DFT results

- α-tin monoxide, Sb incorporated on the Sn sublattice (Sb_Sn), doped with 25% antimony and biaxially strained by +0.5% in the (001) plane: r²SCAN+D3(BJ) density of electronic states g(E) within roughly 0.4 eV on either side of the Fermi level 0.201 states/eV per atom
- scheelite-type lead tungstate(001) surface, 6.0 Å thin film: MS2 computed Eg (direct) 2.789 eV [lab value: bulk PbWO4 (I41/a): optical gap 4.3 eV (exciton peak from polarized reflectivity)]
- tetragonal SrHfO3 [I4/mcm], (100) surface, 5.8 Å film: DFT-PBE (remark: doubtful) computed band-gap energy 3.47 eV [lab value: bulk SrHfO3 (cubic perovskite, Pm-3m): band gap 6.1 eV]
- InAgTe2(100) surface [P-421m, tetragonal], 3.7 Å thin film: PET-OMat-S (machine-learned potential) surface energy 0.17 J/m^2
- CoNiAl2(110) surface [P4/mmm, tetragonal], 4.0 Å thin film: MEAM (force field) surface energy 1.34 J/m^2
- NbSiC2, (11-20)-oriented film, roughly 8 Å in thickness, outermost Nb sites occupied by W: optB88-vdW work function 4.81 eV
- L1₁-ordered PtCu(11-20) surface, 5.5 Å thin film: DFT-PBE mean nearest-neighbour (NN) spacing 2.594 Å, height difference between the highest and lowest nuclei in the film 4.015 Å, closest atom–atom distance 2.577 Å
- ilmenite nickel titanate(10-11) surface, 8.4 Å thin film: HSE03 highest spin moment of any atom 1.698 μB